DFT results

Q: What does DFT-r2SCAN give for PbNb2O6 in Pbcn?
A: The volume is 13.7 Å³/atom.
In the lab, PbNb2O6 (R3m) shows a volume of 13.62 Å³/atom (diffraction).

Q: What does r2SCAN+rVV10 give for RhH3 in Cmcm?
A: The volume is 6.9 Å³/atom.